Within DFT (PBEsol), NbVB8 (space group C2/m, monoclinic) (remark: doubtful: it relaxed to a cell whose proportions differ from the given one's by over 8%) is found to have a formation energy from the elements of -0.20 eV/atom.

Within DFT (PBEsol), Ti2VSi3 (space group Amm2) is found to have a cell volume per atom of 13.6 Å3/atom.

GaAlB3N5 (space group R3m) (+1.5% biaxial strain in the (0001) plane) was studied in r2SCAN meta-GGA, where its ε⊥ (normal to the (0001) plane) equals -0.387 %.

ordered AlAs0.8Sb0.2 (space group Imm2, orthorhombic) was studied in PET-OMAD-S (machine-learned potential), where its bulk elastic modulus equals 63 GPa.

Within MS2, Ti6N (space group P-31m, trigonal) (+0.5% biaxial strain in the (0001) plane) is found to have a density of states N(E) averaged over approximately EF ± 0.2 eV of 0.738 states/eV per atom.

Within SevenNet-0 (machine-learned potential), VTi3Si2Ge2 (space group Pm, monoclinic) is found to have a formation energy from the elements of -0.62 eV/atom.

BaSi6N8O (space group Imm2, orthorhombic) was studied in DFT (PBEsol), where its cell volume per atom equals 12.0 Å3/atom.

Within r2SCAN+rVV10, Sr2CrNbO6 (space group C2/m) (at 2 GPa) (remark: not the ground state) is found to have a maximum spin magnetic moment on a single atom of 2.475 μB.

Ba2SrIn2As4 (space group C2/m, monoclinic) was studied in HSE06 hybrid DFT, where its cell volume per atom equals 30.3 Å3/atom.

Within r2SCAN meta-GGA, ordered Mg0.25Cd0.75 (space group I4/mmm, tetragonal) is found to have a cell volume per atom of 21.3 Å3/atom. When Mg0.25Cd0.75 (P63/mmc) is measured, the volume is 21.22 Å³/atom (diffraction).

Within DFT (PBEsol), AuSnAs (space group R3m) (remark: doubtful) is found to have an orientationally averaged electronic relative permittivity εr,∞ of 13.04 and a directionally averaged long-wavelength refractive index of 3.611.

Within PBEsol+SOC, NiPtGe (space group F-43m, cubic) (on the lattice of PdPtGe) is found to have a net magnetization of 0.00 μ_B/atom.

Ga4AlN4P (space group R3m, rhombohedral) was studied in TPSS, where its density of states N(E) averaged over approximately EF ± 0.2 eV equals 0.077 states/eV per atom.

MnFeB2 (space group Imm2, orthorhombic) was studied in HSE06 hybrid DFT (remark: doubtful: a missing or small moment may come from starting with too little spin, or none; without LO-TO splitting), where its highest phonon wavenumber at q = 0 (without LO–TO splitting) equals 877 cm⁻¹.

WSi2C3 (space group Imm2) (+1.5% uniaxial strain along [001], other dimensions held) was studied in HSE06 hybrid DFT, where its density of states N(E) averaged over approximately EF ± 0.2 eV equals 0.221 states/eV per atom, its E(ε) − E(0) equals 2.844 meV/atom and its σ (uniaxial, tension positive) equals 5.386 GPa.

Within r2SCAN meta-GGA, ordered Rb0.5Na0.5NbO3 (space group Pm, monoclinic) is found to have a D_calc of 4.947 g/cc, a mean NN distance of 2.059 Å and an average of the 12 shortest interatomic distances from the Rb site of 2.894 Å.

AgCuCdSiSe4 (space group I-4) was studied in SCAN0, where its calculated E_gap equals 2.30 eV.

Within rev-vdW-DF2, h-BN (space group P63/mmc) (remark: doubtful: two programs disagree under rev-vdW-DF2) is found to have a lattice thermal conductivity at 300 K, averaged over x, y and z of 208.9 W/(m·K), a κL (⊥ c, 300 K) of 310.7 W/(m·K), a κph ∥ c at 300 K of 5.408 W/(m·K) and an isotopically pure lattice thermal conductivity κ_pure at 300 K, averaged over x, y and z of 259.3 W/(m·K). Experiment gives it a thermal conductivity of 25.1 W/(m K) (hexagonal, ceramic, hot-pressed, density 2.0 g/cm3), a thermal conductivity of 390 W/(m K) (hexagonal, in the basal plane, 298 K, bulk) and a thermal conductivity of 1.7 W/(m K) (hexagonal, polycrystal, along c, 298 K, pyrolytic BN, textured).

Ca4MgTe5 (space group Immm) (+2% biaxial strain in the (001) plane, other dimensions held) was studied in PET-OMat-S (machine-learned potential), where its E(ε) − E(0) equals 6.836 meV/atom and its mean in-plane stress σ∥ (positive = tensile) equals 1.659 GPa.

KRhS2 (space group R-3m, rhombohedral) (on the lattice of AgRhS2) was studied in DFT-LDA, where its density of states N(E) averaged over approximately EF ± 0.2 eV equals 0.174 states/eV per atom and its Fermi-surface average of vF equals 2.127 10⁵ m/s.

Within DFT (PBEsol), MgRuGa (space group Pmmm, orthorhombic) (+2.4% biaxial strain in the (100) plane, other dimensions held) is found to have a minimum optical phonon frequency ω_min at the Γ point (imaginary modes negative) of 138.6 cm⁻¹.

MgZr3N (space group Pmmm, orthorhombic) (-3.6% uniaxial strain along [100]) was studied in PET-OMAD-S (machine-learned potential), where its cell volume per atom equals 18.1 Å3/atom.

R-Nb2O5 (space group C2/m) (-3% uniaxial strain along [001]) was studied in HSE06 hybrid DFT (remark: doubtful), where its minimum optical phonon frequency ω_min at the Γ point (imaginary modes negative) equals 109.2 cm⁻¹.

Within DFT (PBEsol), WRu2Cu (space group Cmcm, orthorhombic) is found to have a minimum optical phonon frequency ω_min at the Γ point (imaginary modes negative) of 97.71 cm⁻¹, an electron-phonon coupling constant λ of 0.522 and a conduction-electron mean free path at 300 K of 2.670 nm.